Q: What does SevenNet-l3i5 (machine-learned potential) give for orthorhombic strontium zirconium trioxide (#62)?
A: The volume is 14.3 Å³ per atom.
In experiments on it, the volume is 13.79 Å³/atom (diffraction).

Task: estimate the MACE-MPA-0 (machine-learned potential) result for orthorhombic CdInGaTe4 (#16).
Answer: volume 35.7 Å³ per atom

Q: What does PET-OMat-S (machine-learned potential) give for trigonal Ti3W3Al2C4 (#164)?
A: The volume is 12.5 Å³ per atom.

Task: estimate the DFT (PBE) result for zinc blende SiGe.
Answer: volume 22.1 Å³ per atom

Task: estimate the DFT-LDA result for tetragonal Cs2NaYCl6 (dicesium sodium yttrium hexachloride) (#123) (67% unlike-species pairs, P4/mmm ordering).
Answer: volume 28.2 Å³ per atom
When Cs2NaYCl6 (Fm-3m) is measured, the volume is 30.97 Å³/atom (diffraction).

Q: What does DFT (PBE) give for 8H-SiC (P63mc) (+1% uniaxial strain along [1-100])?
A: The volume is 10.6 Å³ per atom.
When unstrained SiC (8-layer polytype, P63mc) is measured, the volume is 10.34 Å³/atom (diffraction).

Task: estimate the DFT (PBEsol) result for Sc3InN4 (C2/m).
Answer: volume 11.5 Å³ per atom

Q: What does DFT-LDA give for hexagonal NbReS2Se2 (#187)?
A: The volume is 18.6 Å³ per atom.

Task: estimate the DFT-LDA result for B2 NiMn (Pm-3m).
Answer: volume 11.3 Å³ per atom
In the lab, it shows a volume of 13.23 Å³/atom (diffraction).

Q: What does SevenNet-l3i5 (machine-learned potential) give for cubic Mn3Ge (#223) (uniaxially strained by -2% along [001])?
A: The volume is 12.0 Å³ per atom.

Q: What does revPBE+D3(BJ) give for wurtzite zinc telluride (#186)?
A: The volume is 27.9 Å³ per atom.
Experimentally, it has a volume of 27.59 Å³/atom (diffraction).

Task: estimate the DFT (PBE) result for rock salt barium monosulfide (#225) (external pressure of 2 GPa).
Answer: volume 32.6 Å³ per atom
Experimentally, BaS (Fm-3m) at ambient pressure has a volume of 32.58 Å³/atom (diffraction).

Task: estimate the r2SCAN meta-GGA result for HfZrO4 (Pc) (-2.4% biaxial strain in the (001) plane).
Answer: volume 10.8 Å³ per atom

Q: What does GFN1-xTB (tight binding) give for orthorhombic Ti8CN7 (#65)?
A: The volume is 9.3 Å³ per atom.

Q: What does DFT (PBEsol) give for hexagonal Zr2Mo2C3Si (#186) (uniaxially strained by -1% along [0001])?
A: The volume is 12.5 Å³ per atom.

Q: What does GFN1-xTB (tight binding) give for monoclinic GeSi3 (#12)?
A: The volume is 22.5 Å³ per atom.